Calculated properties

r2SCAN+U, quasi-harmonic to first order gives scheelite-type barium molybdate(VI) a mean linear thermal expansion at 300 K by r2SCAN+U of 11.7 10⁻⁶/K, a mean linear thermal expansion from 300 to 1000 K by r2SCAN+U of 12.5 10⁻⁶/K, a mean Grüneisen parameter at 300 K by r2SCAN+U of 1.13 and a thermal pressure coefficient at 300 K by r2SCAN+U of 2.16 MPa/K. When it is measured, the linear thermal expansion coefficient is 8.53 10⁻⁶/K (powder, 298 to 1273 K, high-temperature X-ray diffraction).
r2SCAN+U, quasi-harmonic to first order predicts that spinel iron(II) orthogermanate has a mean linear thermal expansion at 300 K by r2SCAN+U of 6.6 10⁻⁶/K, a mean linear thermal expansion from 300 to 1000 K by r2SCAN+U of 7.9 10⁻⁶/K, a mean Grüneisen parameter at 300 K by r2SCAN+U of 1.21 and a thermal pressure coefficient at 300 K by r2SCAN+U of 3.59 MPa/K.
r2SCAN+U+rVV10, quasi-harmonic to first order gives nickel orthogermanate (Ni2GeO4) (Fd-3m) a mean linear thermal expansion at 300 K by r2SCAN+U of 5.7 10⁻⁶/K, a mean linear thermal expansion from 300 to 1000 K by r2SCAN+U of 7.2 10⁻⁶/K, a mean Grüneisen parameter at 300 K by r2SCAN+U of 1.15 and a thermal pressure coefficient at 300 K by r2SCAN+U of 3.55 MPa/K.
r2SCAN+U, quasi-harmonic to first order predicts that MnZrO3 (R3c) has a mean linear thermal expansion at 300 K by r2SCAN+U of 6.9 10⁻⁶/K, a mean linear thermal expansion from 300 to 1000 K by r2SCAN+U of 8.1 10⁻⁶/K, a mean Grüneisen parameter at 300 K by r2SCAN+U of 1.31 and a thermal pressure coefficient at 300 K by r2SCAN+U of 3.56 MPa/K.